Computed values

Ca6ZrS8 (calcium zirconium sulfide) (space group Fm-3m, cubic) by r²SCAN → κ_ph,a (300 K, r2SCAN BTE) 5.92 W m-1 K-1, lattice thermal conductivity along the b axis at room temperature (BTE, r2SCAN) 5.92 W m-1 K-1, lattice thermal conductivity along the c axis at room temperature (BTE, r2SCAN) 5.92 W m-1 K-1, κ-weighted median phonon MFP (r2SCAN, BTE, 300 K) 33.9 nm, isotopically pure average lattice thermal conductivity at room temperature (r2SCAN, BTE) 6.03 W m-1 K-1, fractional four-phonon contribution to the inverse lifetime of heat-carrying phonons at room temperature from Boltzmann transport theory at the r2SCAN level 7.0 %
Cu4TeS3 (space group Pmn21) by r²SCAN (remark: without scattering by electrons; metallic, and in good metals electrons carry most of the heat; the lattice part leaves out scattering by electrons, so may be too high) → κ_ph,a (300 K, r2SCAN BTE) 3.28 W m-1 K-1, lattice thermal conductivity along the b axis at room temperature (BTE, r2SCAN) 2.88 W m-1 K-1, lattice thermal conductivity along the c axis at room temperature (BTE, r2SCAN) 5.92 W m-1 K-1, isotopically pure average lattice thermal conductivity at room temperature (r2SCAN, BTE) 4.08 W m-1 K-1, r2SCAN Boltzmann-transport lattice thermal conductivity κ_l along the best-conducting direction at room temperature 5.92 W m-1 K-1
Cu3TaTe2S2 (space group Cmm2, orthorhombic) by r2SCAN+rVV10 → κ_ph,a (300 K, r2SCAN BTE) 5.79 W m-1 K-1, lattice thermal conductivity along the b axis at room temperature (BTE, r2SCAN) 5.56 W m-1 K-1, lattice thermal conductivity along the c axis at room temperature (BTE, r2SCAN) 4.93 W m-1 K-1, κ-weighted median phonon MFP (r2SCAN, BTE, 300 K) 80.8 nm, isotopically pure average lattice thermal conductivity at room temperature (r2SCAN, BTE) 5.51 W m-1 K-1, fractional four-phonon contribution to the inverse lifetime of heat-carrying phonons at room temperature from Boltzmann transport theory at the r2SCAN level 9.9 %
Y2O2(O2) (space group C2/m, monoclinic) by r²SCAN → κ_ph,a (300 K, r2SCAN BTE) 18.05 W m-1 K-1, lattice thermal conductivity along the b axis at room temperature (BTE, r2SCAN) 18.29 W m-1 K-1, lattice thermal conductivity along the c axis at room temperature (BTE, r2SCAN) 15.83 W m-1 K-1, κ-weighted median phonon MFP (r2SCAN, BTE, 300 K) 42.2 nm, isotopically pure average lattice thermal conductivity at room temperature (r2SCAN, BTE) 17.49 W m-1 K-1, fractional four-phonon contribution to the inverse lifetime of heat-carrying phonons at room temperature from Boltzmann transport theory at the r2SCAN level 4.0 %
Ba3TaP3O (space group Pnma, orthorhombic) by r2SCAN+rVV10 → κ_ph,a (300 K, r2SCAN BTE) 2.73 W m-1 K-1, lattice thermal conductivity along the b axis at room temperature (BTE, r2SCAN) 2.48 W m-1 K-1, lattice thermal conductivity along the c axis at room temperature (BTE, r2SCAN) 1.79 W m-1 K-1, κ-weighted median phonon MFP (r2SCAN, BTE, 300 K) 35.4 nm, isotopically pure average lattice thermal conductivity at room temperature (r2SCAN, BTE) 2.34 W m-1 K-1, fractional four-phonon contribution to the inverse lifetime of heat-carrying phonons at room temperature from Boltzmann transport theory at the r2SCAN level 4.5 %
Mg2SnGeN4 (space group I-42m, tetragonal) by r²SCAN → κ_ph,a (300 K, r2SCAN BTE) 61.04 W m-1 K-1, lattice thermal conductivity along the b axis at room temperature (BTE, r2SCAN) 61.04 W m-1 K-1, lattice thermal conductivity along the c axis at room temperature (BTE, r2SCAN) 45.83 W m-1 K-1, κ-weighted median phonon MFP (r2SCAN, BTE, 300 K) 228.2 nm, isotopically pure average lattice thermal conductivity at room temperature (r2SCAN, BTE) 64.81 W m-1 K-1, fractional four-phonon contribution to the inverse lifetime of heat-carrying phonons at room temperature from Boltzmann transport theory at the r2SCAN level 1.9 %
Cd2GeSe4 (space group I-42m) by r²SCAN → κ_ph,a (300 K, r2SCAN BTE) 2.46 W m-1 K-1, lattice thermal conductivity along the b axis at room temperature (BTE, r2SCAN) 2.46 W m-1 K-1, lattice thermal conductivity along the c axis at room temperature (BTE, r2SCAN) 3.69 W m-1 K-1, κ-weighted median phonon MFP (r2SCAN, BTE, 300 K) 78.9 nm, isotopically pure average lattice thermal conductivity at room temperature (r2SCAN, BTE) 2.91 W m-1 K-1, fractional four-phonon contribution to the inverse lifetime of heat-carrying phonons at room temperature from Boltzmann transport theory at the r2SCAN level 15.1 %
BaZn2O3 (barium zinc oxide) (space group Immm, orthorhombic) by r²SCAN → κ_ph,a (300 K, r2SCAN BTE) 4.30 W m-1 K-1, lattice thermal conductivity along the b axis at room temperature (BTE, r2SCAN) 3.99 W m-1 K-1, lattice thermal conductivity along the c axis at room temperature (BTE, r2SCAN) 3.90 W m-1 K-1, κ-weighted median phonon MFP (r2SCAN, BTE, 300 K) 18.9 nm, isotopically pure average lattice thermal conductivity at room temperature (r2SCAN, BTE) 4.09 W m-1 K-1, fractional four-phonon contribution to the inverse lifetime of heat-carrying phonons at room temperature from Boltzmann transport theory at the r2SCAN level 8.1 %
AgIn5Te8 (space group P-42m) by r²SCAN → κ_ph,a (300 K, r2SCAN BTE) 2.29 W m-1 K-1, lattice thermal conductivity along the b axis at room temperature (BTE, r2SCAN) 2.29 W m-1 K-1, lattice thermal conductivity along the c axis at room temperature (BTE, r2SCAN) 1.20 W m-1 K-1, κ-weighted median phonon MFP (r2SCAN, BTE, 300 K) 50.0 nm, isotopically pure average lattice thermal conductivity at room temperature (r2SCAN, BTE) 1.94 W m-1 K-1, fractional four-phonon contribution to the inverse lifetime of heat-carrying phonons at room temperature from Boltzmann transport theory at the r2SCAN level 16.6 %; vs experiment: thermal conductivity = 1.08 W/(m K) (polycrystal, 295 K, laser flash)
Mg2AsN3 (space group Cmc21) by r²SCAN → κ_ph,a (300 K, r2SCAN BTE) 39.56 W m-1 K-1, lattice thermal conductivity along the b axis at room temperature (BTE, r2SCAN) 41.15 W m-1 K-1, lattice thermal conductivity along the c axis at room temperature (BTE, r2SCAN) 49.07 W m-1 K-1, κ-weighted median phonon MFP (r2SCAN, BTE, 300 K) 137.0 nm, isotopically pure average lattice thermal conductivity at room temperature (r2SCAN, BTE) 44.48 W m-1 K-1, fractional four-phonon contribution to the inverse lifetime of heat-carrying phonons at room temperature from Boltzmann transport theory at the r2SCAN level 2.3 %
rutile-type zirconium oxide by r²SCAN → κ_ph,a (300 K, r2SCAN BTE) 16.18 W m-1 K-1, lattice thermal conductivity along the b axis at room temperature (BTE, r2SCAN) 16.18 W m-1 K-1, lattice thermal conductivity along the c axis at room temperature (BTE, r2SCAN) 23.40 W m-1 K-1, κ-weighted median phonon MFP (r2SCAN, BTE, 300 K) 32.5 nm, isotopically pure average lattice thermal conductivity at room temperature (r2SCAN, BTE) 18.86 W m-1 K-1, fractional four-phonon contribution to the inverse lifetime of heat-carrying phonons at room temperature from Boltzmann transport theory at the r2SCAN level 6.1 %; vs experiment: ZrO2 (phase not stated): thermal conductivity = 2 W/(m K) (typical value), thermal conductivity = 1.97 W/(m K)
anosovite-type tritantalum pentanitride by r²SCAN → κ_ph,a (300 K, r2SCAN BTE) 16.57 W m-1 K-1, lattice thermal conductivity along the b axis at room temperature (BTE, r2SCAN) 11.01 W m-1 K-1, lattice thermal conductivity along the c axis at room temperature (BTE, r2SCAN) 13.65 W m-1 K-1, κ-weighted median phonon MFP (r2SCAN, BTE, 300 K) 76.3 nm, isotopically pure average lattice thermal conductivity at room temperature (r2SCAN, BTE) 13.75 W m-1 K-1, fractional four-phonon contribution to the inverse lifetime of heat-carrying phonons at room temperature from Boltzmann transport theory at the r2SCAN level 6.0 %
Ga3AlN4 (gallium aluminum nitride) (space group Cm, monoclinic) by r²SCAN → κ_ph,a (300 K, r2SCAN BTE) 124.44 W m-1 K-1, lattice thermal conductivity along the b axis at room temperature (BTE, r2SCAN) 158.42 W m-1 K-1, lattice thermal conductivity along the c axis at room temperature (BTE, r2SCAN) 139.42 W m-1 K-1, κ-weighted median phonon MFP (r2SCAN, BTE, 300 K) 653.5 nm, isotopically pure average lattice thermal conductivity at room temperature (r2SCAN, BTE) 150.43 W m-1 K-1, fractional four-phonon contribution to the inverse lifetime of heat-carrying phonons at room temperature from Boltzmann transport theory at the r2SCAN level 2.9 %
In5SnSb3Te (space group P1, triclinic) by r2SCAN+rVV10 (remark: without scattering by electrons) → κ_ph,a (300 K, r2SCAN BTE) 5.58 W m-1 K-1, lattice thermal conductivity along the b axis at room temperature (BTE, r2SCAN) 5.68 W m-1 K-1, lattice thermal conductivity along the c axis at room temperature (BTE, r2SCAN) 5.64 W m-1 K-1, isotopically pure average lattice thermal conductivity at room temperature (r2SCAN, BTE) 5.70 W m-1 K-1, r2SCAN Boltzmann-transport lattice thermal conductivity κ_l along the best-conducting direction at room temperature 5.76 W m-1 K-1
stannite Cu2CdSiTe4 (space group I-42m, tetragonal) by r²SCAN → κ_ph,a (300 K, r2SCAN BTE) 5.32 W m-1 K-1, lattice thermal conductivity along the b axis at room temperature (BTE, r2SCAN) 5.32 W m-1 K-1, lattice thermal conductivity along the c axis at room temperature (BTE, r2SCAN) 4.11 W m-1 K-1, κ-weighted median phonon MFP (r2SCAN, BTE, 300 K) 117.2 nm, isotopically pure average lattice thermal conductivity at room temperature (r2SCAN, BTE) 5.00 W m-1 K-1, fractional four-phonon contribution to the inverse lifetime of heat-carrying phonons at room temperature from Boltzmann transport theory at the r2SCAN level 16.6 %
SrZr(BO3)2 (space group R-3) by r²SCAN → κ_ph,a (300 K, r2SCAN BTE) 5.25 W m-1 K-1, lattice thermal conductivity along the b axis at room temperature (BTE, r2SCAN) 5.25 W m-1 K-1, lattice thermal conductivity along the c axis at room temperature (BTE, r2SCAN) 3.48 W m-1 K-1, κ-weighted median phonon MFP (r2SCAN, BTE, 300 K) 16.6 nm, isotopically pure average lattice thermal conductivity at room temperature (r2SCAN, BTE) 4.73 W m-1 K-1, fractional four-phonon contribution to the inverse lifetime of heat-carrying phonons at room temperature from Boltzmann transport theory at the r2SCAN level 9.2 %
Ag2CdSiSe2S2 (space group C2, monoclinic) by r²SCAN → κ_ph,a (300 K, r2SCAN BTE) 0.41 W m-1 K-1, lattice thermal conductivity along the b axis at room temperature (BTE, r2SCAN) 0.44 W m-1 K-1, lattice thermal conductivity along the c axis at room temperature (BTE, r2SCAN) 0.51 W m-1 K-1, κ-weighted median phonon MFP (r2SCAN, BTE, 300 K) 8.1 nm, isotopically pure average lattice thermal conductivity at room temperature (r2SCAN, BTE) 0.45 W m-1 K-1, fractional four-phonon contribution to the inverse lifetime of heat-carrying phonons at room temperature from Boltzmann transport theory at the r2SCAN level 30.8 %
antifluorite dimagnesium germanide by r²SCAN → κ_ph,a (300 K, r2SCAN BTE) 10.12 W m-1 K-1, lattice thermal conductivity along the b axis at room temperature (BTE, r2SCAN) 10.12 W m-1 K-1, lattice thermal conductivity along the c axis at room temperature (BTE, r2SCAN) 10.12 W m-1 K-1, κ-weighted median phonon MFP (r2SCAN, BTE, 300 K) 14.5 nm, isotopically pure average lattice thermal conductivity at room temperature (r2SCAN, BTE) 10.83 W m-1 K-1, fractional four-phonon contribution to the inverse lifetime of heat-carrying phonons at room temperature from Boltzmann transport theory at the r2SCAN level 8.0 %; vs experiment: thermal conductivity = 6.28 W/(m K) (300 K, measured total), thermal conductivity = 6.6 W/(m K) (antifluorite, lattice part)
CuGeAsS (space group R3m) by r²SCAN (remark: without scattering by electrons) → κ_ph,a (300 K, r2SCAN BTE) 15.45 W m-1 K-1, lattice thermal conductivity along the b axis at room temperature (BTE, r2SCAN) 15.45 W m-1 K-1, lattice thermal conductivity along the c axis at room temperature (BTE, r2SCAN) 12.97 W m-1 K-1, isotopically pure average lattice thermal conductivity at room temperature (r2SCAN, BTE) 14.87 W m-1 K-1, r2SCAN Boltzmann-transport lattice thermal conductivity κ_l along the best-conducting direction at room temperature 15.45 W m-1 K-1
Li2CaGeO4 (lithium calcium germanate) (space group I-42m, tetragonal) by r²SCAN → κ_ph,a (300 K, r2SCAN BTE) 8.77 W m-1 K-1, lattice thermal conductivity along the b axis at room temperature (BTE, r2SCAN) 8.77 W m-1 K-1, lattice thermal conductivity along the c axis at room temperature (BTE, r2SCAN) 5.67 W m-1 K-1, κ-weighted median phonon MFP (r2SCAN, BTE, 300 K) 20.6 nm, isotopically pure average lattice thermal conductivity at room temperature (r2SCAN, BTE) 7.90 W m-1 K-1, fractional four-phonon contribution to the inverse lifetime of heat-carrying phonons at room temperature from Boltzmann transport theory at the r2SCAN level 13.0 %
K4ThO4 (potassium thorium oxide) (space group C2/m, monoclinic) by r²SCAN → κ_ph,a (300 K, r2SCAN BTE) 2.47 W m-1 K-1, lattice thermal conductivity along the b axis at room temperature (BTE, r2SCAN) 6.02 W m-1 K-1, lattice thermal conductivity along the c axis at room temperature (BTE, r2SCAN) 2.33 W m-1 K-1, κ-weighted median phonon MFP (r2SCAN, BTE, 300 K) 30.6 nm, isotopically pure average lattice thermal conductivity at room temperature (r2SCAN, BTE) 3.75 W m-1 K-1, fractional four-phonon contribution to the inverse lifetime of heat-carrying phonons at room temperature from Boltzmann transport theory at the r2SCAN level 7.4 %
Mg3Ti2O7 (space group Cmc21) by r²SCAN → κ_ph,a (300 K, r2SCAN BTE) 3.59 W m-1 K-1, lattice thermal conductivity along the b axis at room temperature (BTE, r2SCAN) 4.07 W m-1 K-1, lattice thermal conductivity along the c axis at room temperature (BTE, r2SCAN) 3.70 W m-1 K-1, κ-weighted median phonon MFP (r2SCAN, BTE, 300 K) 22.0 nm, isotopically pure average lattice thermal conductivity at room temperature (r2SCAN, BTE) 3.80 W m-1 K-1, fractional four-phonon contribution to the inverse lifetime of heat-carrying phonons at room temperature from Boltzmann transport theory at the r2SCAN level 13.2 %
Sc2TeSe2 (space group Immm, orthorhombic) by r²SCAN → κ_ph,a (300 K, r2SCAN BTE) 7.20 W m-1 K-1, lattice thermal conductivity along the b axis at room temperature (BTE, r2SCAN) 6.67 W m-1 K-1, lattice thermal conductivity along the c axis at room temperature (BTE, r2SCAN) 4.44 W m-1 K-1, κ-weighted median phonon MFP (r2SCAN, BTE, 300 K) 31.4 nm, isotopically pure average lattice thermal conductivity at room temperature (r2SCAN, BTE) 6.19 W m-1 K-1, 4ph share of heat-carrying phonon scattering at room temperature in r2SCAN 15.22 %
CuZn2GaTe4 (copper zinc gallium telluride) (space group I-42m, tetragonal) by r²SCAN → κ_ph,a (300 K, r2SCAN BTE) 12.27 W m-1 K-1, lattice thermal conductivity along the b axis at room temperature (BTE, r2SCAN) 12.27 W m-1 K-1, lattice thermal conductivity along the c axis at room temperature (BTE, r2SCAN) 12.13 W m-1 K-1, κ-weighted median phonon MFP (r2SCAN, BTE, 300 K) 183.9 nm, isotopically pure average lattice thermal conductivity at room temperature (r2SCAN, BTE) 12.53 W m-1 K-1, fractional four-phonon contribution to the inverse lifetime of heat-carrying phonons at room temperature from Boltzmann transport theory at the r2SCAN level 15.0 %